Simulation summary

When Ag2YInTe4 (space group I-4) is calculated with PBE0@PBE, the theoretical band gap is 2.6 eV.
When barium tin zirconium oxide (Ba2SnZrO6) (space group P4/mmm) is calculated with PBE, the theoretical band gap is 1.6 eV. Experiment gives BaZr0.5Sn0.5O3 (alloy, Pm-3m) a band gap of 4.2 eV (UV-vis diffuse reflectance at room temperature).
We ran PBE0 on scandium indium nitride (ScInN2) (space group P-3m1) and found that its theoretical band gap is 2.5 eV.
When In4AlP5 (space group R3m) is calculated with PBE, the theoretical band gap is 0.8 eV. In experiments on Al0.2In0.8P (P63mc), the band gap is 1.8 eV (nanostructure, 300 K, broad cathodoluminescence peak assigned to the shell).
When K2HgTiTe4 (space group I-42m) (-4.5% biaxial strain in the (001) plane, other dimensions held) is calculated with HSE06, the theoretical band gap is 1.9 eV.
We ran PBEsol on Sn2Ge2SeS2Te (space group Pm) (Pm ordered phase, 67% dissimilar pairs) and found that its theoretical band gap is 0.3 eV.
When Li2HCl (space group R-3m) (uniaxial [1-100] strain of +3%) is calculated with r²SCAN, the theoretical band gap is 4.3 eV.
We ran r²SCAN on intermetallic PdCu7In4 (space group P-3m1) and found that its theoretical band gap is 0.0 eV.
We ran PBE on GaB2As3 (space group Imm2) and found that its theoretical band gap is 0.5 eV.
We ran PBE0 on barium lead hafnium oxide (BaPbHf2O6) (space group P4/mmm) (pressure: 5 GPa) and found that its theoretical band gap is 5.5 eV.
When indium telluride (InTe) (space group P6_3/mmc) (uniaxial [11-20] strain of +0.75%) is calculated with PBE0, the theoretical band gap is 1.3 eV. When InTe (P63/mmc) is measured, the band gap is 1.8 eV (film, 2 layers, scanning tunnelling spectroscopy).
When α-MgSO4 ((001) plane strained biaxially by -1.5%, remaining dimensions unchanged) is calculated with HSE06@PBE, the theoretical band gap is 8.1 eV.